Simulation summary

1. CaLaNiZn (Amm2): r2SCAN meta-GGA zinc electric field gradient (V$_{zz}$) 4.44 ×10²¹ V/m², Zn-site field-gradient asymmetry parameter 0.49, abs(C$_{Q}$) for Zn 13.1 MHz, maximum zinc nuclear quadrupole resonance (NQR) frequency 3.77 MHz
2. CeYBiO$_{2}$ (I4mm): r2SCAN meta-GGA average interband dielectric loss factor ε″ over the 800–2500 nm band 9.5
3. Zr2Fe3Ge (P63/mmc): r2SCAN meta-GGA nearest-neighbour spacing d(Fe–Fe) 2.44 angstrom, closest Fe–Ge contact distance 2.56 angstrom, closest Zr–Fe contact distance 2.94 angstrom
4. Ba$_{3}$Ga$_{2}$(HPO$_{3}$)$_{6}$ (R$\bar{3}$): r2SCAN meta-GGA second-order elastic constant C$_{15}$ 3.5 GPa
5. C3H2F3N3S (P21/c): r2SCAN+rVV10 volume per atom 12.0 A^3/atom [expt.: volume = 12.71 Å³/atom (120 K, diffraction)]
6. Cs$_{2}$PbZn$_{2}$Te$_{4}$ (C2/m): r2SCAN with spin–orbit coupling spin splitting of the valence band 0.00 meV, spin-splitting coefficient α$_{VB}$ 0.00 eV Å, spin-splitting energy ΔE (CB) 0.00 meV, conduction-band spin-splitting coefficient α 0.00 eV Å
7. Y$_{3}$CuGa$_{12}$ (P4/mmm): r2SCAN meta-GGA volume per atom 18.3 A^3/atom
8. SnTc(PO$_{4}$)$_{2}$ (C2/m): r2SCAN meta-GGA heat of formation -2.02 eV atom⁻¹